Calculated properties

Si3C [P21/m], on the lattice of Ge3C / r2SCAN / mean distance to the nearest neighbour 2.087 Å / mean distance from the Si site to its first shell of neighbours 2.224 Å
ordered Mg0.5Zn0.5O [P-3m1] / r2SCAN / energy of formation -2.25 eV per atom
rhombohedral BaO3Ti, biaxial ε∥ = +3%, (0001) plane / PBEsol / lowest optical phonon at the zone centre (negative if imaginary) 137.5 cm⁻¹ / mean electronic relative permittivity 5.603 / long-wavelength refractive index (mean over directions) 2.367 / birefringence (extraordinary less ordinary index) -0.171 [experiment: unstrained BaO3Ti (P4mm): refractive index 2.365 (at 546 nm); unstrained BaO3Ti (tetragonal perovskite, P4mm): electronic permittivity 5.3 (single crystal, ellipsometry); unstrained BaO3Ti (tetragonal, P4mm): size of the birefringence 0.055 (single crystal, at 589 nm, 298 K)]
GaGeLa [I41md] / r2SCAN / volume 23.4 Å³ per atom
AlAs3GaIn [Cm] / SevenNet-0 (machine-learned potential) / elastic Debye temperature 251.2 K
O4Pt3Zn [Pm-3n] / SevenNet-0 (machine-learned potential) / volume 12.2 Å³ per atom
In2Ni3Sb2 [C2/m] / PBE / volume 18.5 Å³ per atom
BiClTe, sheet, +1.6% uniaxial strain along the shortest lattice vector, other dimensions fixed / PBE (remark: doubtful) / ionization potential 5.87 eV
FeNi2Pt3 [Pmmm], (001)-plane biaxial strain: +1.5%, cell clamped out of plane / PET-OMat-S (machine-learned potential) / energy relative to the unstrained cell 8.686 meV/atom / mean in-plane stress, positive in tension 6.590 GPa
Fe12PdPt3 [I4/mmm] / EAM (force field) / elastic constant C44 83.84 GPa / Poisson's ratio (Hill average) 0.379 / longitudinal speed of sound in a polycrystal 4.193 km/s / transverse speed of sound in a polycrystal 1.852 km/s / elastic Debye temperature 271.0 K
ordered Sn0.5Si0.5O2 [Cmmm] / LDA (remark: without LO-TO splitting) / top optical phonon 847 cm⁻¹
HgBe4Te5 [I-4] / PBEsol / energy of formation -0.30 eV per atom
Cu5In3 [P-6m2] / PBE / energy of formation 0.07 eV per atom
LiAuRe2O8 [I-4] / PBEsol (remark: doubtful) / hole mass (harmonic mean over directions) 1.970 m_e
PtPdAuCd [P2/m], +3% biaxial strain in the (001) plane / PBEsol / volume 16.7 Å³ per atom
Bi2SeTe2, sheet, biaxial in-plane strain ε = +0.8% / SCAN (remark: doubtful: the k-points may have missed a band edge, or a crossing of bands) / ionization potential 5.58 eV
CuO6WZr [P42nm], biaxial ε∥ = +1%, (110) plane / PET-OMat-S (machine-learned potential) / energy relative to the unstrained cell 1.530 meV/atom / mean in-plane stress, positive in tension 1.766 GPa
ordered In0.5Ga0.5S0.25Se0.75 [P3m1] / optB88-vdW / calculated smallest direct gap 0.514 eV
SeTeW [Cm], biaxial ε∥ = +1.6%, (001) plane / optB88-vdW / calculated smallest direct gap 0.767 eV
Al3Ni4Sn [Im-3m] / PET-OMat-S (machine-learned potential) / longitudinal speed of sound in a polycrystal 5.704 km/s / transverse speed of sound in a polycrystal 2.886 km/s / elastic Debye temperature 409.8 K
PdV3Zn8 [P4/mmm] / optB88-vdW (remark: not the ground state; doubtful) / net moment 0.04 μB per atom
RuTeTi [F-43m], biaxial ε∥ = +1.5%, (111) plane / PBE / volume 19.5 Å³ per atom
ordered Hf0.2Zr0.8O2 [I4/m], biaxial ε∥ = +1.5%, (001) plane / PBEsol / hole mass (harmonic mean over directions) 0.694 m_e / energy relative to the unstrained cell 8.724 meV/atom / mean in-plane stress, positive in tension 8.880 GPa
rock-salt SnTe [Fm-3m], biaxial ε∥ = +2%, (001) plane / PBE / volume 34.8 Å³ per atom [experiment: unstrained SnTe (Fm-3m): volume 31.55 Å³/atom (diffraction)]